First-principles data

Compound & Space group & expt. & Theory & Remark & Result \\
\hline
orthorhombic CoPt$_3$O$_6$ & Cmmm & - & r2SCAN+U & - & density 10.99 g/cm³; energy above competing phases -35 meV/atom \\
Ru2Rh4Pt3B & C2/m & - & r²SCAN & - & net magnetic moment 0.00 μB per atom \\
PbMnO(BO3) & Pnma & - & PBEsol & - & net magnetic moment 0.00 μB per atom \\
cubic SrPdBi & F$\bar{4}$3m & - & r2SCAN+rVV10 & - & net magnetic moment 0.00 μB per atom \\
rhombohedral Ga$_2$(BO$_3$)F$_3$ & R32 & - & r2SCAN0 & - & calculated least direct gap 8.13 eV; density 5.06 g/cm³; energy above competing phases 16 meV/atom \\
trigonal MnFe$_2$O$_6$ & P312 & - & r²SCAN & - & calculated band gap 0.57 eV \\
tetragonal CsFeO$_2$ & I$\bar{4}$2d & - & r2SCAN+rVV10 & - & net magnetic moment 0.00 μB per atom \\
monoclinic LiLaMo$_2$O$_8$ & C2 & - & r²SCAN & - & calculated band gap 3.92 eV \\
monoclinic Li$_5$Tc$_3$O$_{13}$ & P2$_1$ & - & r²SCAN & - & Bader charge of O -0.95 e \\
trigonal TlAu$_3$S$_2$ & P$\bar{3}$m1 & - & HSE06 & - & calculated band gap 1.40 eV \\
orthorhombic KCu$_2$NbS$_4$ & Ama2 & - & HSEsol & - & volume 23.2 Å³ per atom \\
rhombohedral Li$_3$YCrN$_3$ & R$\bar{3}$ & - & r²SCAN & - & density 4.00 g/cm³; cohesive energy 4.29 eV/atom \\
monoclinic BiAsTeS$_2$ & P2$_1$/c & - & r2SCAN+D4 & - & formation energy -0.22 eV per atom \\
orthorhombic LuRuO$_4$ & Pca2$_1$ & - & r²SCAN & - & volume 11.6 Å³ per atom \\
orthorhombic PbAuO$_2$Br & Cmcm & - & r2SCANh & - & net magnetic moment 0.00 μB per atom \\
orthorhombic V$_2$O$_5$ (vanadium(V) oxide) & Pmmn & formation enthalpy = -1551 kJ/mol (powder, 298 K, standard enthalpy quoted from the CRC Handbook) & PBE & - & formation energy -2.29 eV per atom \\
cubic V$_2$BO$_4$ & Fd$\bar{3}$m & - & r2SCAN+U & - & calculated band gap 0.00 eV \\
orthorhombic Ca$_2$MnSb$_2$ & Ibam & - & r²SCAN & - & net magnetic moment 0.00 μB per atom \\
BaZn(CO3)2 & R-3 & - & PBE0 & - & calculated band gap 6.67 eV \\
orthorhombic CsRbVO$_3$ & Amm2 & - & r2SCAN+U & the magnetic order is undecided & largest atomic moment 0.75 μB; magnetisation 0.11 T; lead of parallel spins over the best other order 0.0 meV per magnetic atom \\
Na5Mn3O8 & C2 & - & r2SCAN+U & - & volume 10.3 Å³ per atom \\
NaGaBr2Cl2 & Fmm2 & - & DD-r2SCANH with spin-orbit coupling & - & excess of the least direct gap over the band gap by DD-r2SCANH 0.20 eV \\
triclinic Fe$_4$O$_3$(PO$_4$)$_2$ & P$\bar{1}$ & - & PBE & - & largest atomic moment 3.47 μB; magnetisation 0.00 T; lead of parallel spins over the best other order -458 meV per magnetic atom \\
MoICl6 & C2/m & - & r2SCAN+U+rVV10 & - & net magnetic moment 0.00 μB per atom \\
orthorhombic Tl$_2$HgS$_2$ & Cmce & - & rev-vdW-DF2 & - & net magnetic moment 0.00 μB per atom \\
hexagonal Sc$_3$C$_2$Cl & P6$_3$/mmc & - & r2SCAN+rVV10 & - & density 3.62 g/cm³; energy above competing phases -65 meV/atom; cohesive energy 6.14 eV/atom \\
tetragonal CsTl$_2$HgCl$_5$ & I4/mcm & - & PBE & - & net magnetic moment 0.00 μB per atom \\
triclinic MnCr$_2$O$_8$ & P$\bar{1}$ & - & r2SCAN+U & - & formation energy -1.59 eV per atom \\
monoclinic Li$_2$FeF$_4$ & P2$_1$/c & - & r2SCAN+U & - & calculated band gap 3.54 eV \\
trigonal K$_2$Li$_4$UO$_6$ & P$\bar{3}$m1 & - & r²SCAN & - & density 4.14 g/cm³; energy above competing phases 155 meV/atom; cohesive energy 4.66 eV/atom \\
rhombohedral MnReF$_6$ & R$\bar{3}$ & - & r2SCAN+U & - & density 5.31 g/cm³ \\
K2PtAt6 & P21/c & - & r2SCAN+rVV10 & - & net magnetic moment 0.00 μB per atom \\